r²SCAN run on ThIr3B2 (P6/mmm, no. 191), Pd-for-Ir substitution, 1-in-18 replacement finished: lattice parameter along the a axis = 5.465 Å, lattice constant c = 3.239 Å, average distance from the dopant site to its 4 nearest neighbors = 2.294 Å, relative change in volume per atom = 0.161 %
rVV10 run on ordered W0.25Mo0.75Se0.5Te1.5 (Imm2, no. 44), Sb-for-Se substitution, 1-in-4 replacement finished: lattice parameter along the a axis = 3.571 Å, unit-cell edge length b = 27.63 Å, lattice constant c = 6.173 Å, average distance from the dopant site to its 3 nearest neighbors = 2.783 Å, relative change in volume per atom = -0.008 %
GGA-PBE run on Ir7Pt (P-1, no. 2) finished: lattice parameter along the a axis = 2.747 Å, unit-cell edge length b = 4.754 Å, lattice constant c = 9.106 Å
PBE+D3(BJ) run on trigonal Te (P3221), Se substituting for Te, 1 in 27 (remark: doubtful: the k-mesh, or the interpolation on it, may be too coarse) finished: lattice parameter along the a axis = 4.331 Å, lattice constant c = 6.020 Å, average distance from the dopant site to its 2 nearest neighbors = 2.676 Å, relative change in volume per atom = -0.712 %
GGA-PBEsol run on ScNbSi2 (Pmn21), Ti substituting for Nb, under -2.4% of biaxial strain in the (010) plane (on the ordered crystal's own axes), 12.5% Ti finished: lattice parameter along the a axis = 3.571 Å, unit-cell edge length b = 7.033 Å, lattice constant c = 5.005 Å, average distance from the dopant site to its 7 nearest neighbors = 2.637 Å, relative change in volume per atom = 0.063 %
GGA-PBEsol run on TiSiC2 (P6_3mc, no. 186), Sb-for-Ti substitution, dopant: Sb, 12.5% finished: lattice parameter along the a axis = 3.215 Å, lattice constant c = 10.52 Å, average distance from the dopant site to its 4 nearest neighbors = 2.085 Å, relative change in volume per atom = 1.829 %
GGA-PBEsol run on trimanganese silicide (Fm-3m, no. 225) (remark: doubtful) finished: lattice parameter along the a axis = 5.566 Å, density ρ = 7.431 g/cm^3, ⟨dNN⟩ = 2.410 Å, average distance d_avg from Si to the 8 nearest atoms = 2.410 Å; vs measured: a = 5.72 Å (cubic AlFe3-type, powder, 300 K, X-ray diffraction), density 6.6 g/cm³ (cubic)
PBE+D3(BJ) run on ordered W0.5Mo0.5SSe (P-6m2, no. 187), (0001) biaxial strain ε∥ = -1.5%, ordered-cell indexing finished: lattice parameter along the a axis = 3.163 Å, lattice constant c = 12.52 Å
GGA-PBE run on stannite-type copper zinc tin selenide finished: lattice parameter along the a axis = 5.771 Å, lattice constant c = 11.52 Å; vs measured: a = 5.688, c = 11.338 Å (diffraction)
rev-vdW-DF2 run on 1T-SnSSe, As-for-Se substitution, dopant: As, 16.7% finished: lattice parameter along the a axis = 3.753 Å, lattice constant c = 6.036 Å, average distance from the dopant site to its 3 nearest neighbors = 2.747 Å, relative change in volume per atom = -0.327 %
rev-vdW-DF2 run on TaWS3Te (P3m1, no. 156), Cl-for-S substitution (site 3 of 3), dopant: Cl, 16.7% finished: lattice parameter along the a axis = 3.321 Å, lattice constant c = 12.72 Å, average distance from the dopant site to its 3 nearest neighbors = 2.536 Å, relative change in volume per atom = -0.201 %
GGA-PBE run on Cd6SSe5 (Cm, no. 8), Br-for-Se substitution (site 4 of 5), 1-in-15 replacement finished: lattice parameter along the a axis = 16.21 Å, unit-cell edge length b = 4.377 Å, lattice constant c = 10.44 Å, average distance from the dopant site to its 4 nearest neighbors = 2.953 Å, relative change in volume per atom = 1.861 %
GGA-PBEsol run on TiW (Cmmm, no. 65) finished: lattice parameter along the a axis = 3.137 Å, unit-cell edge length b = 4.504 Å, lattice constant c = 4.426 Å, density ρ = 12.30 g/cm^3, ⟨dNN⟩ = 2.713 Å, closest atom–atom distance = 2.713 Å
GGA-PBE run on InGaMgO4 (R3m, no. 160) finished: lattice parameter along the a axis = 3.384 Å, lattice constant c = 25.58 Å, density ρ = 5.359 g/cm^3, ⟨dNN⟩ = 2.011 Å, closest atom–atom distance = 1.952 Å
DFT-LDA run on Pb3Si2C (I-4m2) finished: lattice parameter along the a axis = 4.118 Å, lattice constant c = 17.68 Å, density ρ = 7.642 g/cm^3, ⟨dNN⟩ = 2.494 Å, closest atom–atom distance = 2.381 Å
GGA-PBE run on ordered Hf0.5Ti0.5N (P2/m, no. 10), vanadium-for-Ti substitution (site 2 of 2), 1-in-6 replacement finished: lattice parameter along the a axis = 4.402 Å, unit-cell edge length b = 4.412 Å, lattice constant c = 6.981 Å, average distance from the dopant site to its 6 nearest neighbors = 2.204 Å, relative change in volume per atom = -0.295 %
GGA-PBEsol run on ordered Mg0.5Cd0.5WO4 (P2, no. 3) finished: lattice parameter along the a axis = 4.853 Å, unit-cell edge length b = 5.804 Å, lattice constant c = 5.020 Å, density ρ = 7.428 g/cm^3, ⟨dNN⟩ = 1.898 Å, average distance d_avg from Cd to the 6 nearest atoms = 2.252 Å
GGA-PBEsol run on InGa2P2As (Imm2, no. 44) finished: lattice parameter along the a axis = 3.978 Å, unit-cell edge length b = 3.995 Å, lattice constant c = 17.05 Å, density ρ = 4.795 g/cm^3, ⟨dNN⟩ = 2.415 Å, closest atom–atom distance = 2.379 Å
GGA-PBEsol run on molybdenum, (111) slab, thickness ≈ 8 Å finished: lattice parameter along the a axis = 4.428 Å, ⟨dNN⟩ = 2.560 Å, thickness t measured between outermost atomic centres = 6.700 Å
GGA-PBEsol run on MgCdZnO3 (Cm), Ni substituting for Zn, 1 in 6 finished: lattice parameter along the a axis = 11.06 Å, unit-cell edge length b = 3.344 Å, lattice constant c = 4.664 Å, average distance from the dopant site to its 4 nearest neighbors = 1.944 Å, relative change in volume per atom = -0.227 %
GGA-PBE run on rhodium sesquisulfide (R-3c, no. 167), Ni-for-Rh substitution, 1-in-12 replacement finished: lattice parameter along the a axis = 5.991 Å, lattice constant c = 15.85 Å, average distance from the dopant site to its 6 nearest neighbors = 2.342 Å, relative change in volume per atom = -0.567 %
GGA-PBEsol run on calcium tungsten oxide (I4_1/a, no. 88) finished: lattice parameter along the a axis = 5.223 Å, lattice constant c = 11.25 Å, density ρ = 6.230 g/cm^3, ⟨dNN⟩ = 1.897 Å, average distance d_avg from Ca to the 8 nearest atoms = 2.435 Å; vs measured: a = 5.25, c = 11.39 Å (scheelite), density 6.1 g/cm³ (scheelite, synthetic)
GGA-PBEsol run on HfZr2N3 (C2/m, no. 12) finished: lattice parameter along the a axis = 5.553 Å, unit-cell edge length b = 9.622 Å, lattice constant c = 5.557 Å, angle between the a and c axes of the conventional cell = 109.4 degrees
DFT-LDA run on cadmium aluminum sulfide (I4_1/amd, no. 141) finished: lattice parameter along the a axis = 7.185 Å, lattice constant c = 10.15 Å
GGA-PBE run on InGaAlN3 (Cm, no. 8), Si-for-In substitution (site 1 of 2), 1-in-6 replacement finished: lattice parameter along the a axis = 12.10 Å, unit-cell edge length b = 3.270 Å, lattice constant c = 7.811 Å, average distance from the dopant site to its 4 nearest neighbors = 1.804 Å, relative change in volume per atom = -2.103 %
r²SCAN run on InGaAlAs3 (Pm, no. 6) finished: lattice parameter along the a axis = 7.126 Å, unit-cell edge length b = 4.112 Å, lattice constant c = 10.07 Å, density ρ = 4.911 g/cm^3, ⟨dNN⟩ = 2.483 Å, angle between the a and c axes of the conventional cell = 90.04 degrees
GGA-PBE run on In2AlP3 (Imm2, no. 44) finished: lattice parameter along the a axis = 4.098 Å, unit-cell edge length b = 12.30 Å, lattice constant c = 5.805 Å, density ρ = 3.968 g/cm^3, ⟨dNN⟩ = 2.447 Å, average distance d_avg from In to the 4 nearest atoms = 2.570 Å
GGA-PBEsol run on Ca3Au3PSb2 (P-6, no. 174), S-for-Sb substitution (next to 6 Au and 3 Ca), dopant: S, 16.7% finished: lattice parameter along the a axis = 7.251 Å, lattice constant c = 4.296 Å, average distance from the dopant site to its 9 nearest neighbors = 2.944 Å, relative change in volume per atom = -0.861 %
GGA-PBEsol run on ordered Sn1.5Ge1.5H, two-dimensional (2D) nanosheet finished: lattice parameter along the a axis = 4.287 Å, unit-cell edge length b = 7.209 Å, thickness t measured between outermost atomic centres = 12.47 Å
GGA-PBE run on Sc3Ga2AlN6 (P3m1, no. 156) finished: lattice parameter along the a axis = 3.358 Å, lattice constant c = 15.98 Å
GGA-PBEsol run on ordered In0.5Al0.5P0.5Sb0.5 (R3m, no. 160), Ge-for-Sb substitution, dopant: Ge, 25% finished: lattice parameter along the a axis = 4.129 Å, lattice constant c = 21.17 Å, average distance from the dopant site to its 4 nearest neighbors = 2.546 Å, relative change in volume per atom = -3.527 %
r²SCAN+D3(BJ) run on NbMoS4 (Cm, no. 8), Ta-for-Nb substitution, dopant: Ta, 16.7% finished: lattice parameter along the a axis = 12.18 Å, unit-cell edge length b = 3.262 Å, lattice constant c = 5.653 Å, average distance from the dopant site to its 6 nearest neighbors = 2.443 Å, relative change in volume per atom = 0.070 %